crystal	symmetry	system	method	remark	result	observed
vaterite CaCO$_{3}$ (Ama2 model)	-	+2% biaxial strain in the (001) plane, other dimensions held	PET-OMat-S (machine-learned potential)	-	strain energy E$_{s}$ 4.592 meV/atom; average in-plane stress (σ$_{xx}$ + σ$_{yy}$)/2 (tensile > 0) 2.784 GPa	-
Co2Ni3Si10	Immm	+1.6% uniaxial strain along [010]	MACE-MPA-0 (machine-learned potential)	-	strain energy E$_{s}$ 1.162 meV/atom; tension-positive uniaxial stress 1.769 GPa	-
Ba$_{3}$ZrTi$_{2}$O$_{9}$	#25	at 16 GPa	HSE06 hybrid DFT	-	theoretical minimum direct energy gap 3.701 eV	-
SnGeSeTe	#99	+3% uniaxial strain along [100]	DFT (PBEsol)	-	strain energy E$_{s}$ 3.435 meV/atom; tension-positive uniaxial stress 1.351 GPa	-
galena (PbS)	#225	-	DFT (PBE)	-	longitudinal sound velocity v$_{l}$ (polycrystalline) 3.568 km s⁻¹; transverse acoustic velocity v$_{T}$ in polycrystalline form 2.032 km s⁻¹; Debye temperature from elastic constants 224.2 K	longitudinal speed of sound 3.77 km/s (galena), transverse speed of sound 2.049 km/s (295 K, Voigt-Reuss-Hill average of measured elastic constants), Debye temperature 225 K (cubic NaCl, calorimetric, 3-D Debye fit to heat capacity, 50 K to room temperature)
WMoS4	P-6m2	-2% biaxial strain in the (0001) plane	GFN1-xTB (tight binding)	doubtful: it relaxed to a cell whose proportions differ from the given one's by over 8%; without LO-TO splitting	top zone-centre optical mode 458 cm⁻¹	-
GeC	-	sheet	GFN1-xTB (tight binding)	-	lowest ω$_{opt}$(Γ) (< 0 if imaginary) 222.2 cm⁻¹	-
Sb$_{3}$Ga$_{2}$PAs$_{4}$	#160	-	PET-OMat-S (machine-learned potential)	doubtful: the cells may differ in a second way, such as a distortion that only some of them made, so their differences needn't come from the stated change	compression modulus 44 GPa	-
sinoite (Si$_{2}$N$_{2}$O)	-	-	MACE-MPA-0 (machine-learned potential)	-	atomic volume 12.2 Å3/atom	volume 11.82 Å³/atom (diffraction)
Mn$_{3}$SO$_{6}$	#146	-	PBE+U	-	net magnetic moment μ 0.50 μ_B/atom	-
Na$_{2}$Mn$_{2}$AsSb	#99	-1.5% biaxial strain in the (001) plane	DFT-LDA	-	largest atomic spin magnetic moment 3.833 μB	-
Ge4SSe2Te	Pm	-	rev-vdW-DF2	-	E$_{f}$ -0.22 eV/atom	-
Ga3AlB2N6	Amm2	at 0.5 GPa	HSE06@PBE	-	theoretical minimum direct energy gap 3.330 eV	-
Ti$_{2}$CN	#123	at 2 GPa	DFT (PBEsol)	without LO-TO splitting	top zone-centre optical mode 615 cm⁻¹	-
Co2NCl	P-4m2	-	DFT (PBEsol)	-	arithmetic mean of the Voigt and Reuss shear moduli 31.06 GPa; aggregate Young's modulus Y (VRH) 86.33 GPa; elastic modulus C$_{11}$ 234.5 GPa; elastic modulus C$_{12}$ 41.05 GPa; elastic modulus C$_{13}$ 94.23 GPa; elastic modulus C$_{33}$ 263.2 GPa	-
CuS	#225	on the lattice of CuSe	DFT (PBEsol)	-	density of states within about 0.2 eV of the Fermi energy 0.613 states/eV per atom; mean carrier speed at the Fermi energy 6.803 10⁵ m/s	-
Y2AlGaO6	R3	-	r2SCAN meta-GGA	-	atomic volume 11.7 Å3/atom	-
LiCo$_{2}$OF$_{3}$	#160	-	r2SCAN meta-GGA	-	net magnetic moment μ 0.00 μ_B/atom	-
Cs$_{2}$NaAuCl$_{6}$	#139	+1.2% biaxial strain in the (110) plane	DFT (PBE)	-	strain energy E$_{s}$ 0.275 meV/atom; average in-plane stress (σ$_{xx}$ + σ$_{yy}$)/2 (tensile > 0) 0.284 GPa	-
HfZrO$_{4}$	#166	-	BLYP	-	theoretical minimum direct energy gap 3.778 eV	-
GaAsSe2Te	-	sheet, on the lattice of ScAsSe2Te	GLLB-SC	-	theoretical minimum direct energy gap 1.510 eV	-
Ni$_{3}$Fe	#59	+3% biaxial strain in the (001) plane, other dimensions held	WC	-	density of states within about 0.2 eV of the Fermi energy 0.963 states/eV per atom; DOS spin polarization near E$_{F}$ -66.76 %; largest atomic spin magnetic moment 2.953 μB	unstrained Ni3Fe (Cu3Au type (L1_2), Pm-3m): ordered moment 2.97 μB (for Fe, 298 K, neutron diffraction and magnetization)
AuSn$_{2}$Bi$_{2}$	#21	on the lattice of AuSn2Sb2	r2SCAN meta-GGA	-	mean nearest-neighbour distance 2.911 Å; average distance from the Bi site to its 4 nearest neighbors 3.029 Å	-
PI$_{3}$	#148	-	rev-vdW-DF2	-	atomic volume 36.8 Å3/atom	-